Simulation summary

DFT-PBE predicts that RuCaO2S (P4/mmm) has a N(E) within ~0.2 eV of EF of 0.558 states/eV per atom. PET-OMat-S (machine-learned potential) gives W3MoO12 (I4mm) (+1.6% uniaxial strain along [001], other dimensions held) a strain-induced change in total energy of 2.248 meV/atom and an applied uniaxial stress (σ > 0 for tension) of 2.958 GPa. DFT-PBEsol predicts that a sheet of TiZrS2Se2 (+2% uniaxial strain along a shortest lattice vector, other dimensions held) (remark: doubtful) has a N(E) within ~0.2 eV of EF of 0.100 states/eV per atom. Experimentally, BeO (P63mc) has a formation enthalpy of -609.6 kJ/mol (wurtzite, 298 K). SevenNet-0 (machine-learned potential) predicts that wurtzite beryllium monoxide (P63mc) has a ΔEf of -2.77 eV atom⁻¹. DFT-PBEsol gives Ir4PtRuSi6 (I-42m) a ΔEf of -0.35 eV atom⁻¹. Experimentally, SrCl2 (Fm-3m) has a = 6.99 Å (CaF2 type) and a density of 3.052 g/cm³ (cubic, 298 K). DFT-PBE predicts that cubic strontium dichloride has a lattice parameter a of 7.047 Å, a density ρ of 3.009 g/cc and a mean nearest-neighbour distance of 3.051 Å. DFT-r2SCAN predicts that SnNiCoSi (P4mm) (remark: doubtful) has a N(E) within ~0.2 eV of EF of 0.522 states/eV per atom. DFT-PBE predicts that ZnCdSSe (P3m1) (remark: without LO-TO splitting) has a highest optical phonon frequency at Γ of 281 1/cm. As measured, Mn2CsP2 (I4/mmm) has an ordered moment of 2.94 μB (for Mn, at 3.5 K, by neutron diffraction, on a powder). DFT-r2SCAN gives Mn2CsP2 (I4/mmm) a N(E) within ~0.2 eV of EF of 0.589 states/eV per atom, a DOS spin polarization near EF of -18.06 % and a largest local spin magnetic moment μ_spin of 2.259 μ_B. In experiments on Ag (Fm-3m), the volume is 16.87 Å³/atom (diffraction). CHGNet 0.3.0 (machine-learned potential) predicts that metallic silver has a volume of 18.0 Å3/atom. DFT-PBEsol predicts that SnGaMo3Zr3 (R3) (+2.25% uniaxial strain along [1-100]) has a N(E) within ~0.2 eV of EF of 1.056 states/eV per atom, a strain-induced change in total energy of 2.650 meV/atom and an applied uniaxial stress (σ > 0 for tension) of 2.782 GPa. Measurements on BN (P63/mmc) find a band gap of 5.96 eV (hexagonal, indirect). DFT-r2SCAN predicts that h-BN (P63/mmc) has a computed band gap of 4.17 eV.